First-principles data

Calculations on a (0001)-oriented trigonal Ru₂Co surface in No. 164 (12.6 Å thick) with HISS (remark: doubtful) yield a work function of 4.6 eV.

Calculations on tetragonal BaCa₂Mg in No. 123 with DFT (PBEsol) (remark: without LO-TO splitting) yield a highest zone-center phonon of 186 cm-1.

Calculations on a (112̄0)-oriented hexagonal Co₂AgAl surface in No. 187 (4.0 Å thick) with PET-OMat-S (machine-learned potential) yield a surface energy of 1.4 J/m2.

With DFT (PBEsol), we obtain for tetragonal ZnInN in No. 129 a density of states within about 0.4 eV of the Fermi level of 0.340 states/eV per atom.

With HSE06 hybrid DFT, we obtain for a (100)-oriented monoclinic Pt₆Ni₅Al surface in No. 12 (19.4 Å thick) a calculated band gap of 0.0 eV.

Calculations on orthorhombic ZrTa₂N₄ in No. 63 with r2SCAN meta-GGA yield a density of states within about 0.4 eV of the Fermi level of 0.370 states/eV per atom.

Calculations on Be substituting for Si in Fe2Si in P-3m1 (1 in 12) with r2SCAN meta-GGA (remark: doubtful) yield a density of states within about 0.4 eV of the Fermi level of 0.562 states/eV per atom, a spin polarisation near the Fermi level of 3.07 %, a net spin moment of the cell of 28.38 μB and a largest spin moment on one atom of 2.743 μB.

Calculations on Si substituting for Sn in L12 Pt3Sn in Pm-3m (1 in 8) with HSE06 hybrid DFT yield a density of states within about 0.4 eV of the Fermi level of 0.249 states/eV per atom.

With HSE06 hybrid DFT, we obtain for the (100) surface of Pd5Zn2Si in Pbam (13.4 Å film) a calculated band gap of 0.0 eV.

Calculations on a (110)-oriented tetragonal Hf₃Ru₂Ni surface in No. 123 (11.3 Å thick) with optB86b-vdW (remark: doubtful: it includes the strain energy of another functional's geometry) yield a surface energy of 2.3 J/m2.

With v2-sregTM, we obtain for Cd substituting for Al (CdAl) (next to 6 Al and 8 Fe) in tetragonal Fe₂NiAl₃ in No. 123 (sublattice concentration 1/12) a density of states within about 0.4 eV of the Fermi level of 0.720 states/eV per atom, a spin polarisation near the Fermi level of -40.17 %, a net spin moment of the cell of 3.953 μB and a largest spin moment on one atom of 0.545 μB.

With HISS, we obtain for a (101̄0)-oriented trigonal NaLi₂LaP₂ surface in No. 164 (11.1 Å thick) a calculated band gap of 1.4 eV.

With rVV10, we obtain for a sheet of TaPtSe3Te in Cm (2 layers) (remark: doubtful) a work function of 4.5 eV.

Calculations on a (001)-oriented monoclinic Cu₂HfSSe₂ surface in No. 12 (19.9 Å thick) with HSE06 hybrid DFT yield an ionization potential of 5.0 eV.

With DFT (PBEsol), we obtain for a neutral Ag vacancy (VAg) (site 3 of 4) in hexagonal Ag₂In in No. 187 (supercell size: 48 atoms, chemical potential limit: Ag-rich) a formation energy of 1.1 eV.

With r2SCAN+SOC, we obtain for a (100)-oriented monoclinic YAgS₂ surface in No. 10 (6.5 Å thick) (remark: doubtful: it includes the strain energy of another functional's geometry) a surface energy of 0.4 J/m2.

With SOGGA, we obtain for Ni substituting for Fe (NiFe) in tetragonal FeAlGe in No. 131 (sublattice concentration 1/8) a density of states within about 0.4 eV of the Fermi level of 0.627 states/eV per atom.

Calculations on an atomically thin sheet of trigonal SnGe₂Te₃ in No. 156 (layer count 2) with r2SCAN+rVV10 yield a mean distance to the nearest neighbour of 2.844 Å, a height between the outermost atoms of 20.65 Å and a mean spacing of the layers of 11.41 Å.

With HSE06 hybrid DFT, we obtain for a (101̄0)-oriented hexagonal Y₃NiCu₂Al₃ surface in No. 189 (12.0 Å thick) a density of states within about 0.2 eV of the Fermi level of 0.674 states/eV per atom.

With HSE06 hybrid DFT, we obtain for triclinic Cu₄P₄As₃N₅ in No. 1 (remark: doubtful: it includes the strain energy of another functional's geometry) an energy of mixing from CuPN2 and CuPAs2 in the I-42d structure of 200.2 meV/atom.

With HISS, we obtain for a (100)-oriented tetragonal Ba₂HfSe₄ surface in No. 139 (7.7 Å thick) (remark: doubtful: it includes the strain energy of another functional's geometry) a surface energy of 0.5 J/m2.

Calculations on neutral interstitial F (Fᵢ) in tetragonal SrY₂F₈ in No. 123 (33 atoms per supercell) with DFT (PBEsol) yield a net spin moment of the cell of 0.928 μB and a largest spin moment on one atom of 0.489 μB.

Calculations on tetragonal HfAuAg in No. 129 with HSE12s yield a density of states within about 0.4 eV of the Fermi level of 0.357 states/eV per atom.

With r2SCAN meta-GGA, we obtain for a neutral O vacancy (VO) (site 4 of 8) in monoclinic ordered Mg₀.₆₂₅Zn₀.₃₇₅O in No. 6 (relative to the pure elements, supercell of 32 atoms) a formation energy of 6.1 eV.

Calculations on the (100) surface of Ca2CuO3 in Immm (4.8 Å film) with r2SCAN meta-GGA yield a work function of 3.6 eV.

Calculations on Pt substituting for Ag in Mg2AgGaSe4 in I-42m (1 in 8) with r2SCAN meta-GGA yield a lattice constant a of 6.020 Å, a lattice constant c of 11.24 Å, a mean distance from the doped site to its 4 nearest neighbours of 2.548 Å and a change in volume per atom of -0.492 %.

Calculations on a (112̄0)-oriented rhombohedral Sc₄PtCu₂Al surface in No. 166 (4.6 Å thick) with HSE06 hybrid DFT yield a calculated band gap of 0.0 eV.

Calculations on neutral La on the Sc site (LaSc) (next to 12 Al and 4 Sc) in monoclinic LaSc₃Al₈ in No. 8 (36 atoms per supercell) with r2SCAN meta-GGA yield a mean outward shift of the defect site's first shell of neighbours of 0.069 Å and a largest shift of a host atom of 0.103 Å.

With DFT (PBEsol), we obtain for Fe substituting for Ge in alpha-cristobalite GeO2 in P41212 (1 in 8) a net spin moment of the cell of 4 μB and a largest spin moment on one atom of 2.848 μB.

With BLYP, we obtain for Re substituting for Mn (ReMn) in monoclinic MnAu₃Al₂ in No. 12 (sublattice concentration 1/6) (remark: not the ground state) a density of states within about 0.4 eV of the Fermi level of 0.377 states/eV per atom, a spin polarisation near the Fermi level of -10.25 %, a net spin moment of the cell of 19.72 μB and a largest spin moment on one atom of 3.896 μB.

With r2SCAN meta-GGA, we obtain for a (010)-oriented orthorhombic TiTa₂Mo surface in No. 71 (9.2 Å thick) a surface energy of 2.4 J/m2.

With HSE06 hybrid DFT, we obtain for Sn substituting for Pb (SnPb) (next to 2 S and 4 Se) in orthorhombic ordered PbS₀.₅Se₀.₅ in No. 65 (doped with 3.12% tin) a calculated widest gap near the Fermi level of 0.644 eV and a calculated gap between filled and empty levels of 0.644 eV. In experiments on undoped PbS0.5Se0.5 (alloy, Fm-3m), the band gap is 0.33 eV (300 K).